Simulation summary

lead metasilicate in Pmmn, No. 59, in the PbCO₃ lattice | rev-vdW-DF2 (remark: doubtful: two programs disagree under rev-vdW-DF2) | electron effective mass 0.79 electron masses
Mg7 Se5 Te2 in R3m, No. 160 | DFT (r2SCAN) | density 3.454 g/cm³ | mean distance to the nearest neighbour 2.597 Å | lattice constant a 4.299 Å | lattice constant c 73.91 Å | mean distance from the Mg site to its 4 nearest neighbours 2.638 Å
As3 Ga1 In3 Sb1 in Amm2, No. 38, in the In₃GaP₃Sb lattice | DFT-PBEsol (remark: doubtful: the gap is so narrow that the bands may be crossed or inverted) | calculated band gap 0.03 eV
TiNb5NiPt in Pmm2 | DFT (r2SCAN) | density 9.599 g/cm³ | mean distance to the nearest neighbour 2.599 Å | lattice constant a 5.094 Å | lattice constant b 5.114 Å | lattice constant c 5.087 Å | mean distance from the Nb site to its 14 nearest neighbours 2.964 Å
Co2FeGa in Fm-3m | DFT (r2SCAN) | elastic Debye temperature 507.2 K
Rb2MoOCl5 in I4mm, +2% biaxial strain in the (110) plane | hybrid DFT (HSE06) | calculated band gap 2.67 eV
Bi1 La1 O6 Zn2 in R3̄, No. 148, +1.8% [112̄0]/[11̄00] shear strain | GW (G0W0 from r2SCAN) | calculated smallest direct gap 3.708 eV
Cu1 Li1 O4 Sr2 in P4/mmm, No. 123 | SevenNet-l3i5 (machine-learned potential) (remark: without LO-TO splitting) | highest zone-center phonon 570 cm⁻¹
Ge4 Hf1 Ti3 in Pmmm, No. 47 | DFT (r2SCAN) | volume 16.7 Å³ per atom
Hf4 Mo1 Pb2 W1 in P4/mmm, No. 123, (100) in-plane biaxial strain of +3% | DFT (r2SCAN) | volume 20.9 Å³ per atom
Fe3 V1 in I4/mmm, No. 139, in the VPt₃ lattice | DFT-PBEsol (remark: doubtful) | calculated band gap 0.00 eV
Os1 Ta3 in Pm3̄n, No. 223, ε_[110] = -0.75%, uniaxial | DFT-PBEsol | volume 16.7 Å³ per atom
C₈H₈N₂Se₂ in C2/c, No. 15, pressure: 3 GPa | HSE06+D3(BJ) | calculated band gap 1.43 eV
Zr2Si in P4/nmm | LDA (VWN) | density of states within about 0.2 eV of the Fermi level 0.647 states/eV per atom
ditantalum boride in I4/mcm, No. 140 | DFT (LDA) | volume 13.2 Å³ per atom; vs measured: volume = 13.56 Å³/atom (diffraction)
Ce1 F1 N1 in R3̄m, No. 166 | MACE-MPA-0 (machine-learned potential) | volume 14.7 Å³ per atom
P2 Sn1 Sr2 in Immm, No. 71 | DFT (r2SCAN) | volume 25.8 Å³ per atom
Pt2 S6 Se1 Te1 Zr2 in P1, No. 1 | rVV10 | formation energy -0.95 eV per atom
A15 V₃Ir, +4.5% [110]/[001] shear strain | DFT-PBEsol | energy relative to the unstrained cell 9.245 meV/atom | shear stress 4.945 GPa
Co3 Cu2 Pt1 in Amm2, No. 38 | AM05 | density of states within about 0.2 eV of the Fermi level 1.086 states/eV per atom | spin polarisation near the Fermi level -67.29 % | largest spin moment on one atom 1.703 μB
Hf1 Se6 Sn1 Zr1 in P3m1, No. 156 | DFT-PBEsol | volume 24.3 Å³ per atom
zinc telluride in Pnma, No. 62 | HSE06+D3(BJ) | calculated smallest direct gap 2.332 eV; vs measured: ZnTe (cubic, F-43m): band gap = 2.26 eV (300 K)
Se1 Sn3 Te2 in P3̄m1, No. 164, P3m1 atomic arrangement with 17% mixed pairs | SOGGA | energy relative to the P-3m1 order with 33% unlike pairs 1.340 meV/atom
hexagonal vanadium diboride, (0001) in-plane biaxial strain of -1.6% | DFT (LDA) | volume 7.3 Å³ per atom; vs measured: unstrained VB2 (P6/mmm): volume = 7.93 Å³/atom (295 K, diffraction)
Ga1 Hg2 Na1 S4 in I4̄2m, No. 121, (001) in-plane biaxial strain of +2.25% | DFT (LDA) | hole mass (harmonic mean over directions) 0.297 m_e
Ge1 Si5 in C222, No. 21, (001) in-plane biaxial strain of -1.5% | evGW0@r2SCAN | calculated smallest direct gap 1.058 eV
C1 In1 N2 Ti4 in P6̄m2, No. 187 | MACE-MPA-0 (machine-learned potential) | volume 12.3 Å³ per atom
Cs1 I6 V1 in F4̄3m, No. 216 | DFT-PBEsol | magnetic moment 0.05 μB per atom
In1 Pd4 Sb1 Sn2 in I4/mmm, No. 139, in the Au₄InSn₂Sb lattice | r2SCAN+rVV10 (remark: doubtful) | density of states within about 0.2 eV of the Fermi level 0.588 states/eV per atom
BeMnS2 in I-42d, at 3 GPa | hybrid DFT (HSE06) | calculated smallest direct gap 3.822 eV | largest spin moment on one atom 4.374 μB | median energy of the optical transitions 8.411 eV
PtN2 in Pa-3, +1.6% biaxial strain in the (001) plane | DFT (LDA) (remark: doubtful) | electron effective mass 0.52 electron masses
Hf5 N8 Sn1 in F4̄3m, No. 216 | PET-OMAD-S (machine-learned potential) | longitudinal speed of sound in a polycrystal 5.966 km/s | transverse speed of sound in a polycrystal 3.312 km/s | elastic Debye temperature 466.9 K